crystal, space group, case, functional, remark, result, expt.
rhombohedral ZnPbSeTe, R3m, -, PBE+D3(BJ), -, CBM effective mass 0.28 m₀, -
monoclinic AlAgCl4, C2/m, -, PET-OMat-S+D3(BJ) (machine-learned potential), -, lowest optical-branch frequency at the BZ center (negative for an imaginary mode) 45.24 1/cm, -
(100) monoclinic SiC surface, C2/m, 14.9 Å thick film, LDA, doubtful: it includes the strain energy of another functional's geometry, surface energy γ 1.56 J m⁻², "SiC (hexagonal, P63mc): mean surface energy 3 J/m²"
alpha-Sn, Fd-3m, -, RPBE, -, V/N 38.0 Å³/atom, volume 34.19 Å³/atom (diffraction)
rhombohedral TiSrO3, R3m, "Fe_Ti center, on 1 of 7 sublattice sites", revPBE, doubtful: it includes the strain energy of another functional's geometry, energy of substitution 6.39 eV, -
(001) FeSi-type CrSi surface, -, 9.1 Å thick film, r²SCAN, doubtful: it includes the strain energy of another functional's geometry, surface energy γ 2.28 J m⁻², -
trigonal AlBNP, P3m1, "neutral B_P center, -1% biaxial epitaxial strain on (0001) (ordered-phase indexing), 36-atom simulation cell", PBE+D3, doubtful, M_tot per cell 0.057 Bohr magnetons, -
trigonal InAl2Y3N6, P3m1, -, GGA-PBEsol, -, CBM effective mass 0.22 m₀, -
RuCoNiAl, F-43m, "(110) surface, 6.1 Å film", PET-OMat-S (machine-learned potential), -, surface energy γ 2.10 J m⁻², -
Sn4Ge10SiC, Pm, -, PET-OMAD-S (machine-learned potential), -, formation enthalpy 0.22 eV atom⁻¹, -
monoclinic Sn2ZnNa6, C2/m, -, GGA-PBEsol, -, density of states N(E) averaged over approximately EF ± 0.2 eV 0.114 states/eV per atom, -
(101) L10 CuNi surface, P4/mmm, 10.0 Å thick film, LDA, -, work function φ 5.38 eV, -
orthorhombic MoWO5, Amm2, -, r²SCAN, doubtful: it includes the strain energy of another functional's geometry, formation enthalpy -2.15 eV atom⁻¹, -
orthorhombic Ti3ZrS6O2, Amm2, -, PBE+U, -, V/N 18.5 Å³/atom, -
WSSe, -, freestanding sheet, GGA-PBE, -, calculated widest band gap in the vicinity of the Fermi level 1.696 eV; calculated ε(lowest unoccupied) − ε(highest occupied) 1.696 eV, -
cubic ordered In0.75Ga0.25Sb, P-43m, -, GGA-PBE, "doubtful: the pseudopotential, basis or grid may have caused an error", maximum phonon frequency at Γ (simulation cell) 165.1 1/cm, -
(100) monoclinic ZrSe2 surface, P2_1/c, 6.4 Å thick film, GGA-PBEsol, -, mean nearest-neighbor separation 2.612 Å; slab thickness d between the centres of the outermost atoms 3.648 Å; shortest interatomic distance 2.608 Å, -
SnSrP, -, "(100)-oriented film, thickness ≈ 9 Å, indices referred to the ordered cell, Sb substituted for the outermost Sn", PBE+D3(BJ), -, density of states N(E) averaged over approximately EF ± 0.2 eV 0.453 states/eV per atom, -
cubic ordered CdTe0.25Se0.75, P-43m, -, r²SCAN, -, ρ_calc 5.564 g cm⁻³; mean nearest-neighbor separation 2.688 Å; lattice constant a 6.240 Å; average distance d_avg from Te to the 4 nearest atoms 2.796 Å; average distance d_avg from Se to the 4 nearest atoms 2.672 Å, -
hexagonal WTaS2Se2, P-6m2, "P_Se center, on 1 of 8 sublattice sites", r²SCAN+D3(BJ), -, lattice constant a 3.316 Å; c 12.50 Å; avg. dopant–NN distance (3 neighbors) 2.388 Å; atomic volume change ΔΩ/Ω0 -0.468 %, -
(11-20) rhombohedral YRbS2 surface, R-3m, 6.1 Å thick film, GGA-PBE, -, E_vac − E_CBM 2.27 eV, -
CuH, P63mc, "(10-10) surface, 4.9 Å film", GGA-PBEsol, -, slab thickness d between the centres of the outermost atoms 3.840 Å; shortest interatomic distance 1.659 Å, -
(100) tetragonal NiCuBaAs2 surface, I-4m2, 6.3 Å thick film, GGA-PBE, -, density of states N(E) averaged over approximately EF ± 0.2 eV 0.835 states/eV per atom, -
trigonal ordered Sn0.2Si0.8C, P3m1, "neutral Si_C center (site 2 of 5), pure-element reservoirs, 40-atom supercell", LDA, doubtful: it includes the strain energy of another functional's geometry, E_form 3.30 eV, -